Simulation summary

Calculations on Co3Ni (P63/mmc) with DFT (r2SCAN) yield a density of states within about 0.2 eV of the Fermi level of 0.544 states/eV per atom, a spin polarisation near the Fermi level of -55.63 % and a largest spin moment on one atom of 1.849 μB.
Calculations on PtCo3Ge2Si2 (Pm, #6) with DFT (PBEsol) yield a density of states within about 0.2 eV of the Fermi level of 0.418 states/eV per atom.
Calculations on BiFeO3 (R3c) (+0.5% biaxial strain in the (0001) plane) with WC (remark: not the ground state) yield a density of states within about 0.2 eV of the Fermi level of 0.608 states/eV per atom, a spin polarisation near the Fermi level of -63.90 % and a largest spin moment on one atom of 2.763 μB. In the lab, unstrained BiFeO3 (rhombohedrally distorted perovskite, R3c) shows an ordered moment of 4.11 μB (single crystal, for Fe).
With r2SCAN+D3(BJ), we obtain for SnPt2Se6 (P-3m1, #164) (+2% biaxial strain parallel to (0001)) a density of states within about 0.2 eV of the Fermi level of 0.115 states/eV per atom, an energy relative to the unstrained cell of 8.797 meV/atom and a mean in-plane stress, positive in tension of 3.059 GPa.
With DFT (PBEsol), we obtain for B2 LaMg (Pm-3m, #221) (-0.5% biaxial strain parallel to (110)) a density of states within about 0.2 eV of the Fermi level of 1.033 states/eV per atom, a mean Fermi velocity of 3.516 10⁵ m/s, an energy relative to the unstrained cell of 0.322 meV/atom and a mean in-plane stress, positive in tension of -0.416 GPa.
With DFT (PBE), we obtain for Nd2NiO4 (I4/mmm, #139) (at a pressure of 9 GPa) (remark: not the ground state; doubtful) a density of states within about 0.2 eV of the Fermi level of 0.515 states/eV per atom and a spin polarisation near the Fermi level of 48.83 %.
With DFT (PBEsol), we obtain for NiCu4 (R-3m) (+1.2% shear strain between [1-100] and [0001]) a density of states within about 0.2 eV of the Fermi level of 0.472 states/eV per atom and an energy relative to the unstrained cell of 0.362 meV/atom.
Calculations on Sr2MnFeO6 (P4/mmm, #123) (+1.6% biaxial strain parallel to (100)) with PW91 yield a density of states within about 0.2 eV of the Fermi level of 0.217 states/eV per atom, a spin polarisation near the Fermi level of 40.49 %, a largest spin moment on one atom of 3.100 μB, an energy relative to the unstrained cell of 5.792 meV/atom and a mean in-plane stress, positive in tension of 4.885 GPa.